Calculated properties

1. H4MnAs3NS6 (R3), +2.25% biaxial strain in the (0001) plane: r²SCAN volume per atom 18.9 Å3/atom; vs experiment: unstrained H4MnAs3NS6 (R3): volume = 17.63 Å³/atom (93 K, diffraction)
2. Zr₇C₃N₄ (R3̄m, #166), uniaxial strain ε = -0.5% along [112̄0]: r²SCAN volume per atom 12.5 Å3/atom
3. FeCoNi2B4 (Pm), +1.5% uniaxial strain along [100]: GGA-PBEsol volume per atom 7.7 Å3/atom
4. Ge₃Sn₄C₃ (R3m, #160), under 10 GPa: r²SCAN volume per atom 17.3 Å3/atom